crystal  symmetry  system  functional  remark  result  experiment
Fe5B2Si  I4/mcm, tetragonal  +2.4% axial strain along [100] at fixed cross-section  r2SCAN  -  magnetization M 1.4 μB/atom  unstrained Fe5B2Si (tetragonal Cr5B3-type, I4/mcm): saturation moment per atom = 1.169 μB (powder, 10 K, M(H) magnetisation)
Fe5Sn  P4/mmm  -  HSE06  -  elastic tensor component C13 68.24 GPa; elastic tensor component C33 166.0 GPa; elastic tensor component C44 51.37 GPa; largest atomic spin magnetic moment 3.188 μ_B; ν_VRH 0.289  -
Ti3Sn  Pm-3m  -  LDA (VWN)  doubtful  mean Fermi velocity ⟨v_F⟩ 1.953 10⁵ m/s  -
VRu8  I4/mmm  -  WC  -  DOS within ~0.2 eV of E_F 1.191 states/eV per atom  -
RhRuHf6  I4/mmm, tetragonal  -  r2SCAN  -  B_0 136 GPa  -
ordered Cs0.5K0.25Rb0.25Mg0.5Cd0.5Sb  Fmm2, orthorhombic  uniaxial [100] strain of +2.4%  PBEsol+D3(BJ)  -  calculated bandgap energy 0.2 eV  -
NbHf3O8  Cmmm, orthorhombic  uniaxial [001] strain of -1%  PBEsol+DMFT  -  maximum PM-phase persistent d-shell moment 0.936 μ_B; maximum equal-time d-shell moment 1.481 μ_B  -
Hf4N3  C2/m, monoclinic  -1% biaxial strain parallel to (001)  SG4  -  DOS within ~0.2 eV of E_F 0.325 states/eV per atom; E_strained − E_unstrained 3.675 meV atom⁻¹; average in-plane stress (tensile positive) -4.593 GPa  -